DFT results

| Compound | Space group | Case | Functional | Remark | Result | observed |
|---|---|---|---|---|---|---|
| ZnSnP$_{2}$ | #115 | at 2 GPa | PET-OMat-S (machine-learned potential) | - | average lattice thermal conductivity at 300 K 50.48 W m-1 K-1; κ$_{L}$ perpendicular to c at 300 K 52.68 W m-1 K-1; κ$_{L}$,c(300 K) 46.08 W m-1 K-1; orientation-averaged phonon thermal conductivity at 300 K for isotopically pure material 60.35 W m-1 K-1 | ZnSnP2 (I-42d) at ambient pressure: thermal conductivity 4.2 W/(m K) (polycrystal, 300 K, flash thermal diffusivity) |
| Ba2LaSbO6 | C2/m | on the lattice of Ba2LaBiO6 | DD-RSH-CAM | - | computed E$_{gap}$ 6.6 eV | - |
| PtPdIn | #12 | - | GGA-PBEsol | without LO-TO splitting | ω$_{max}$(Γ) 192 cm^-1 | - |
| W$_{4}$S$_{7}$Se | #8 | - | rev-vdW-DF2 | doubtful: it includes the strain energy of another functional's geometry | formation energy -1.0 eV per atom | - |
| Zn$_{5}$Se$_{4}$Te | #119 | biaxial ε$_{∥}$ = +2%, (100) plane | HSE | - | computed E$_{gap}$ 1.7 eV | - |
| LiMnSb | #129 | - | AM05 | not the ground state | formation energy 0.0 eV per atom | - |
| Al$_{2}$CO | #115 | biaxial ε$_{∥}$ = -1%, (001) plane | r²SCAN | - | lowest Γ-point phonon frequency excluding acoustic modes (imaginary reported as negative) 306.5 cm^-1; average lattice thermal conductivity at 300 K 55.89 W m-1 K-1; κ$_{L}$ perpendicular to c at 300 K 62.92 W m-1 K-1; κ$_{L}$,c(300 K) 41.84 W m-1 K-1; orientation-averaged phonon thermal conductivity at 300 K for isotopically pure material 56.02 W m-1 K-1 | - |
| Cs2KCu3As2 | R-3m | - | r²SCAN | - | volume per atom 30 Å^3/atom | - |
| Mg2CdZn2Te5 | I-4m2 | - | LDA | - | volume per atom 31 Å^3/atom | - |
| rock-salt TiC | Fm-3m | - | GGA-PBEsol | - | DOS within ~0.2 eV of E$_{F}$ 0.149 states/eV per atom; directionally averaged bare plasma frequency 3.590 eV; orientation-averaged ρλ product 23.52 10⁻¹⁶ Ω m²; avg. Fermi velocity v$_{F}$ 5.611 10⁵ m/s | - |
| In$_{3}$Ga$_{2}$AlSb$_{6}$ | #21 | - | r2SCAN+D3(BJ)-ATM | - | volume per atom 32 Å^3/atom | - |
| AgNCO | #63 | biaxial ε$_{∥}$ = +2%, (100) plane | GLLB-SC | - | computed minimum vertical band gap 3.414 eV | - |
| Cd4Zn3S5Te2 | R3m | +1% biaxial strain in the (0001) plane, other dimensions held | HSE | - | computed E$_{gap}$ 0.5 eV | - |
| LiRhF$_{6}$ | #148 | - | r2SCAN+D3(BJ)-ATM | - | DOS within ~0.2 eV of E$_{F}$ 0.634 states/eV per atom; spin polarisation near the Fermi level -100 %; highest spin magnetic moment among all atomic sites 1.077 Bohr magnetons | - |
| Mg$_{4}$P$_{6}$As$_{12}$S | #217 | - | Hartree-Fock | - | volume per atom 27 Å^3/atom | - |
| KAuSe | #63 | - | r2SCANh | - | computed minimum vertical band gap 3.098 eV | - |
| AgGaCl$_{3}$Br | #1 | - | HISS | without LO-TO splitting | ω$_{max}$(Γ) 374 cm^-1 | - |
| CaCdMgSi$_{2}$ | #119 | - | r²SCAN | - | ρ 3.645 g/cm³; mean nearest-neighbour (NN) spacing 2.688 Å; lattice parameter a 4.373 Å; lattice parameter c 11.10 Å; Cd-site bond length averaged over the 8 nearest neighbours 2.900 Å | - |
| MoInO$_{4}$ | #65 | - | HSE | doubtful: differences from other cells or methods may come from unequal k-meshes, smearings or other settings | highest spin magnetic moment among all atomic sites 0.621 Bohr magnetons | - |
| NbNi$_{2}$ | #71 | biaxial ε$_{∥}$ = +2.4%, (001) plane | r²SCAN | - | DOS within ~0.2 eV of E$_{F}$ 0.692 states/eV per atom; avg. Fermi velocity v$_{F}$ 3.675 10⁵ m/s; strain energy 15.61 meV per atom; mean in-plane normal stress in the tension-positive convention 7.925 GPa | - |
| AlPbO$_{3}$ | #162 | - | r²SCAN | - | volume per atom 15 Å^3/atom | - |
| Rb$_{2}$CaMgSb$_{2}$ | #115 | - | GGA-PBEsol | - | lowest Γ-point phonon frequency excluding acoustic modes (imaginary reported as negative) 58.16 cm^-1 | - |
| TiMo$_{3}$S$_{6}$Te$_{2}$ | #156 | biaxial ε$_{∥}$ = -1.5%, (0001) plane | r2SCAN+D3(BJ) | - | DOS within ~0.4 eV of E$_{F}$ 0.162 states/eV per atom; strain energy 6.605 meV per atom; mean in-plane normal stress in the tension-positive convention -3.662 GPa | - |
| SrSi$_{4}$O$_{9}$ | #5 | - | DSH | - | computed minimum vertical band gap 8.741 eV | - |
| YTl$_{2}$BiSeS$_{3}$ | #6 | - | r²SCAN | - | lattice parameter a 7.135 Å; cell parameter along the b axis 4.106 Å; lattice parameter c 7.883 Å; ρ 6.643 g/cm³; mean nearest-neighbour (NN) spacing 2.896 Å; interaxial angle β in the conventional cell 107.3 degrees | - |
| GaBiCl6 | P312 | - | HSE06+D3 | - | computed E$_{gap}$ 4.6 eV | - |
| Be$_{2}$ZnCdSe$_{4}$ | #6 | - | r²SCAN | - | computed minimum vertical band gap 2.345 eV | - |
| Lu2Se3 | C2/c | - | r²SCAN | without LO-TO splitting | ω$_{max}$(Γ) 201 cm^-1 | - |
| Y6AlSn | P4/mmm | on the lattice of Sc6AlSn | GGA-PBEsol | - | bulk resistivity at room temperature 38 uOhm cm | - |
| MoCo$_{3}$ | #139 | lattice fixed to that of MoPt$_{3}$ | GGA-PBEsol | - | mean nearest-neighbour (NN) spacing 2.733 Å; Co-site bond length averaged over the 12 nearest neighbours 2.764 Å | - |
| Ti2V3Ni | R-3m | - | r²SCAN | - | formation energy -0.1 eV per atom | - |
| ferroelectric LiNbO$_{3}$ | #161 | ε_[0001] = +1.2%, uniaxial | r²SCAN | - | volume per atom 11 Å^3/atom | unstrained LiNbO3 (R3c): volume 10.63 Å³/atom (293 K, diffraction) |